Simulation summary

* Ca2ScNbO6 [P4/mmm]: PBEsol (remark: doubtful) hole conductivity effective mass (directional harmonic mean) 0.713 m_e
* In2AlNP2 [P3m1]: PBE elastic constant C44 33.26 GPa
* MgZn4S5 [R3m], -1.5% biaxial strain in the (0001) plane: PBE+D3(BJ) effective mass of electrons 0.19 m_e
* WSO6, 2D sheet: PBEsol (remark: doubtful) work function 8.52 eV
* ZrGe2SiS8 [C2/m]: SevenNet-0 (machine-learned potential) (remark: doubtful: it relaxed to a cell whose proportions differ from the given one's by over 8%) VRH shear modulus G 22.48 GPa, Hill-averaged Young's modulus 59.30 GPa
* HfZrO4 [I41/a]: LAK (remark: doubtful: it includes the strain energy of another functional's geometry) total-energy difference E − E_P21/c 17.19 meV/atom
* WMoS6 [P4/mmm]: PET-OMAD-S (machine-learned potential) (remark: without LO-TO splitting) highest optical phonon frequency at Γ 488 cm⁻¹
* wurtzite AlN [P63mc]: PBE calculated direct gap Eg,dir 4.055 eV [experiment: band gap = 6.2 eV (2H, direct)]
* HfMn3Fe3SiGe5 [P2]: PBEsol distance from germanium to the closest atom in its first coordination shell 2.441 Å, longest Ge–neighbour distance in the first coordination sphere 3.131 Å
* Si6C5Ge [P3m1]: rev-vdW-DF2 a 3.063 Å, c-axis length 18.32 Å, crystallographic density Dx 3.361 g cm⁻³, mean distance to the closest neighbouring atom 1.935 Å
* GeS, 2D sheet: LAK hole conductivity effective mass (directional harmonic mean) 0.473 m_e
* K2CuBiF6 [P4/mmm]: PBEsol heat of formation -2.15 eV/atom
* cristobalite-type BAsO4 [I-4], +3% biaxial strain parallel to (110), zero out-of-plane strain: PBEsol elastic strain energy 7.727 meV/atom, mean biaxial stress (tension positive) 3.908 GPa
* Mn3PtCu2Sb3 [P3m1]: LDA magnetic moment 1.41 Bohr magnetons per atom
* Cr2HF [P-4m2], under 6 GPa: PBEsol (remark: not the ground state) density of states N(E) averaged over approximately EF ± 0.2 eV 1.089 states/eV per atom, average Fermi velocity 1.765 10⁵ m/s, spin polarization near EF 54.92 %, largest on-site spin moment 1.340 μB
* Sr2HfTiO6 [Pmm2], +2% uniaxial strain along [010], other dimensions held: SevenNet-l3i5+D3(BJ) (machine-learned potential) elastic strain energy 4.839 meV/atom, σ_uniaxial (tensile > 0) 5.757 GPa
* HgI2, 2D sheet: HSE06 calculated energy gap 2.26 eV
* Zn4Te3S [Cm]: LDA hole conductivity effective mass (directional harmonic mean) 0.228 m_e
* WTe2, sheet, +1.6% uniaxial strain in its plane, at right angles to a shortest lattice vector, other dimensions held: PBEsol IP 4.79 eV
* HgMgSeTe [R3m]: PBEsol crystallographic density Dx 5.878 g cm⁻³, mean distance to the closest neighbouring atom 2.677 Å, a 4.437 Å, c-axis length 21.45 Å, Mg-site bond length averaged over the 4 nearest neighbours 2.676 Å
* In2Te3 [R-3m]: PBE+D3(BJ) average volume per atom 29.8 Å3/atom [experiment: In2Te3 (F-43m): volume = 35.18 Å³/atom (diffraction)]
* Co3Ge2 [P-6m2], -1.5% [0001] uniaxial strain: LDA magnetic moment 0.31 Bohr magnetons per atom
* NbWTa2S3Te3Se2 [P3m1], -1% biaxial strain in the (0001) plane: rVV10 relative change in the (0001) interplanar spacing 0.381 %
* cubic NaTaO3 [Pm-3m]: LDA+SOC (remark: doubtful) hole conductivity effective mass (directional harmonic mean) 1.597 m_e
* Sb2SSeI2 [P21/m], -0.8% [001] uniaxial strain: PET-MAD-S 1.6+D3(BJ) (machine-learned potential) elastic strain energy 0.116 meV/atom, σ_uniaxial (tensile > 0) -0.155 GPa
* 2H-ZnS: AM05 VRH shear modulus G 34.56 GPa, Hill-averaged Young's modulus 89.91 GPa, elastic constant C11 123.6 GPa, elastic constant C12 55.74 GPa, elastic constant C13 43.18 GPa [experiment: shear modulus = 33.3 GPa (single crystal), Young's modulus = 87.3 GPa (single crystal), C11 = 124 GPa (single crystal, ultrasonic), C12 = 59 GPa (single crystal, ultrasonic), C13 = 50.9 GPa]
* Ga4P3As [Amm2], under 1.5 GPa: RPBE calculated direct gap Eg,dir 1.477 eV
* Mn2NiAu [P4/mmm]: PET-OMat-S (machine-learned potential) elastic constant C44 77.96 GPa, Voigt-Reuss-Hill Poisson ratio ν_VRH 0.357, longitudinal wave speed cL in a polycrystal 4.481 km/s, isotropic aggregate VS 2.112 km/s, elastic Debye temperature θD 291.9 K
* rock-salt BaO, under 2 GPa: PBEsol (remark: without LO-TO splitting) highest optical phonon frequency at Γ 109 cm⁻¹ [experiment: BaO (Fm-3m) at ambient pressure: highest zone-centre phonon = 146 cm⁻¹ (infrared TO mode)]
* Y2Sc3Al2N7 [R3m]: PBEsol average volume per atom 11.2 Å3/atom
* TaNbN2 [P-6]: LDA (remark: doubtful: it includes the strain energy of another functional's geometry) heat of formation -1.77 eV/atom
* B2NAs [Cm], lattice parameters set to B2NP values: PBE calculated energy gap 0.00 eV